r²SCAN predicts that cubic hafnium(IV) nitride (I-43d, no. 220) (+1.5% uniaxial strain along [110]) has an average volume per atom of 11 Å3/atom. Experimentally, unstrained Hf3N4 (I-43d) has a volume of 10.75 Å³/atom (diffraction).
r²SCAN predicts that Ti<sub>3</sub>C (Immm, no. 71) has an average volume per atom of 15 Å3/atom.
r2SCAN+SOC predicts that MgScHf2N (P4/mmm) has an average volume per atom of 18 Å3/atom.
rVV10 gives SnO (P63mc) an average volume per atom of 18 Å3/atom. Experiment gives SnO (P4/nmm) a volume of 17.48 Å³/atom (diffraction).